Simulation summary

NiAs-type platinum monobismuthide [P6₃/mmc] was studied in DFT (r2SCAN), where its average DOS within approximately ±0.2 eV of the Fermi level equals 0.452 states/eV per atom, its average Fermi velocity equals 9.239 10⁵ m/s, its G_Hill equals 33.34 GPa, its isotropic Young's modulus in the Voigt–Reuss–Hill (VRH) scheme equals 91.45 GPa, its elastic modulus C11 equals 154.1 GPa and its elastic modulus C12 equals 103.9 GPa. Within rev-vdW-DF2, Hf₄MoIr₃ [I4/mmm] is found to have an average DOS within approximately ±0.2 eV of the Fermi level of 0.390 states/eV per atom. Within MN12-SX, W [Fd-3m] (+1.5% biaxial strain in the (001) plane) is found to have an average DOS within approximately ±0.2 eV of the Fermi level of 0.853 states/eV per atom. SrZn₃Ga [I4mm] was studied in DFT (r2SCAN), where its average DOS within approximately ±0.2 eV of the Fermi level equals 0.420 states/eV per atom. Within HSE06+D3(BJ), tungsten disulfide [R-3m] is found to have an average DOS within approximately ±0.2 eV of the Fermi level of 0.224 states/eV per atom, an average Fermi velocity of 6.260 10⁵ m/s, a G_Hill of 60.92 GPa, an isotropic Young's modulus in the Voigt–Reuss–Hill (VRH) scheme of 137.4 GPa, an elastic modulus C11 of 214.3 GPa and an elastic modulus C12 of -10.00 GPa. Measurements on WS2 (P63/mmc) find a Young's modulus of 302.4 GPa (monolayer). Sn₅Ge₄Si [Cm] was studied in DFT (r2SCAN), where its average DOS within approximately ±0.2 eV of the Fermi level equals 0.011 states/eV per atom. Heusler-type trimanganese silicide ((001)-plane biaxial strain: +1%) was studied in DFT (PBEsol) (remark: doubtful), where its average DOS within approximately ±0.2 eV of the Fermi level equals 0.970 states/eV per atom, its average Fermi velocity equals 1.766 10⁵ m/s, its spin polarisation near the Fermi level equals 75.67 %, its largest on-site spin moment equals 2.289 μB, its total energy per atom referenced to zero strain equals 1.834 meV atom⁻¹ and its mean in-plane stress σ∥ (positive = tensile) equals 2.905 GPa. Experiment gives unstrained Mn3Si (Fm-3m) an ordered moment of 1.72 μB (single crystal, for Mn, single-crystal neutron diffraction). Within SCAN+rVV10, CTe2 [P-3m1] is found to have an average DOS within approximately ±0.2 eV of the Fermi level of 0.568 states/eV per atom, an average Fermi velocity of 7.354 10⁵ m/s and a ΔE relative to Pa-3 of 119.3 meV atom⁻¹. Within r2SCAN+D3(BJ), Zr₂VS₄Te₂ [Cm] (under +3% shear between [010] and [001]) is found to have an average DOS within approximately ±0.2 eV of the Fermi level of 0.396 states/eV per atom, a spin polarisation near the Fermi level of 70.58 %, a largest on-site spin moment of 1.535 μB, a total energy per atom referenced to zero strain of 1.862 meV atom⁻¹ and a shear stress τ of 0.801 GPa. Within vdW-DF-cx, Pb₅SiC₄ [R3m] is found to have an average DOS within approximately ±0.2 eV of the Fermi level of 0.388 states/eV per atom. Within TPSS, Hf₃TaC₄ [Pm-3m] is found to have an average DOS within approximately ±0.2 eV of the Fermi level of 0.177 states/eV per atom. Ti₃SiC [Pm-3m] was studied in OFR2, where its average DOS within approximately ±0.2 eV of the Fermi level equals 0.956 states/eV per atom. Within v2-sregTM, Cd₃BaO₄ [Cmmm] is found to have an average DOS within approximately ±0.2 eV of the Fermi level of 0.122 states/eV per atom. Within DFT (r2SCAN), La₂Ni₃ZnSb₄ [P-4m2] is found to have an average DOS within approximately ±0.2 eV of the Fermi level of 0.384 states/eV per atom. Within optB88-vdW, FeSn4 [P4/mcc] (+1.5% biaxial strain in the (001) plane) is found to have an average DOS within approximately ±0.2 eV of the Fermi level of 0.433 states/eV per atom. Within DFT (PBEsol), W₈Re [I4/mmm] is found to have an average DOS within approximately ±0.2 eV of the Fermi level of 0.604 states/eV per atom, a G_Hill of 159.6 GPa, an isotropic Young's modulus in the Voigt–Reuss–Hill (VRH) scheme of 412.5 GPa, an elastic modulus C11 of 546.5 GPa, an elastic modulus C12 of 224.0 GPa and an elastic modulus C13 of 224.4 GPa. Within DFT (r2SCAN), Ti₂Ta₂N₃ [I4/mmm] (lattice parameters set to Ti₂W₂N₃ values) is found to have an average DOS within approximately ±0.2 eV of the Fermi level of 0.444 states/eV per atom. GeSiC [Ima2] (P = 9 GPa) was studied in DFT (LDA), where its average DOS within approximately ±0.2 eV of the Fermi level equals 0.358 states/eV per atom. ReMn₂Ga [Fm-3m] was studied in WC (remark: doubtful: the average over energy may be far from the value at the Fermi level itself, and can even change the other way), where its average DOS within approximately ±0.2 eV of the Fermi level equals 0.668 states/eV per atom. Within WC, Pd₄B [R-3m] is found to have an average DOS within approximately ±0.2 eV of the Fermi level of 0.578 states/eV per atom. V₃InN [Cmcm] was studied in DFT (LDA), where its average DOS within approximately ±0.2 eV of the Fermi level equals 0.846 states/eV per atom. YGe₂ [P6/mmm] (lattice parameters set to YSi₂ values) was studied in DFT (PBEsol), where its average DOS within approximately ±0.2 eV of the Fermi level equals 0.535 states/eV per atom and its average Fermi velocity equals 7.046 10⁵ m/s. Within DFT (PBEsol), KRuO₃ [R-3] ((0001) biaxial strain, ε∥ = +4.5%, ε⊥ = 0) (remark: doubtful: the average over energy may be far from the value at the Fermi level itself, and can even change the other way) is found to have an average DOS within approximately ±0.2 eV of the Fermi level of 0.543 states/eV per atom. Cd₃Sn₂SeTe₄ [Imm2] was studied in DFT (PBEsol), where its average DOS within approximately ±0.2 eV of the Fermi level equals 0.218 states/eV per atom.